Ba2YAu5S6 (C2/m); GGA-PBEsol (remark: without LO-TO splitting); ω_max(Γ): 317 cm^-1
Hf2ZrGa3 (Cmmm), +2.25% (001) biaxial strain; GGA-PBEsol (remark: without LO-TO splitting); ω_max(Γ): 215 cm^-1
Ga2Sb4N3As3 (Pmm2), in the Ga2Al4N3As3 lattice; HSE (remark: without LO-TO splitting); ω_max(Γ): 722 cm^-1
Mo2CSi (Pmn21); GGA-PBEsol (remark: without LO-TO splitting); ω_max(Γ): 698 cm^-1
CdHgS2 (Pmc21); r²SCAN (remark: without LO-TO splitting); ω_max(Γ): 291 cm^-1
LaAgGa2Al (Imm2); GGA-PBEsol (remark: without LO-TO splitting); ω_max(Γ): 277 cm^-1
SrCO3 (R3m), uniaxial [1-100] strain of -1%; BEEF-vdW (remark: without LO-TO splitting); ω_max(Γ): 1398 cm^-1; vs measured: unstrained SrCO3 (Pnma): highest zone-centre phonon = 1546 cm⁻¹ (298 K, Raman spectroscopy)
GaSF (R3m), at 4 GPa; HSE06+D3 (remark: without LO-TO splitting); ω_max(Γ): 645 cm^-1
MgSc2O (R3m); GGA-PBEsol (remark: without LO-TO splitting); ω_max(Γ): 444 cm^-1
ordered Cd0.8Zn0.2S0.8Se0.2 (R3m), +3.6% (0001) biaxial strain; r²SCAN (remark: without LO-TO splitting); ω_max(Γ): 310 cm^-1
ordered Ge0.1Si0.9 (I-4); PET-OMAD-S (machine-learned potential) (remark: without LO-TO splitting); ω_max(Γ): 499 cm^-1
Hf2Si (I4/mcm), uniaxial [110] strain of +2%; rev-vdW-DF2 (remark: without LO-TO splitting); ω_max(Γ): 340 cm^-1
MoPd (Pmma); HSE (remark: without LO-TO splitting); ω_max(Γ): 220 cm^-1
rhombohedral LaAlO3, uniaxial [0001] strain of -0.8%; r²SCAN (remark: without LO-TO splitting); ω_max(Γ): 772 cm^-1
Sr2SiO4 (I4/mmm); rigid-ion Morse (force field) (remark: without LO-TO splitting); ω_max(Γ): 798 cm^-1
Tl2PdCl3Br (Amm2), uniaxial [001] strain of -1.6%; GGA-PBEsol (remark: without LO-TO splitting); ω_max(Γ): 329 cm^-1